Simulation summary

Compound	Space group	Functional	Result	lab value
C5H5N3O	P-1	r²SCAN+D3(BJ)	a 5.052 angstrom; b-axis length 5.665 angstrom; lattice parameter c 9.760 angstrom; mass per unit volume 1.574 g/cm³; mean nearest-neighbor separation 1.145 angstrom; shortest N–neighbor distance in the first coordination shell 1.010 angstrom	a = 5.126, b = 5.71, c = 9.856 Å (100 K, high-resolution powder X-ray diffraction, on the paper's own axes)
Tl5Sn3	P4/mmm	PBEsol	mean atomic volume 28.0 Å³/atom	-
Co2PtPd	P4/mmm	AM05	magnetic moment 1.10 Bohr magnetons per atom	-
CaPt2ZnGa	P4/nmm	LDA	density of states within about 0.2 eV of the Fermi energy 0.373 states/eV per atom	-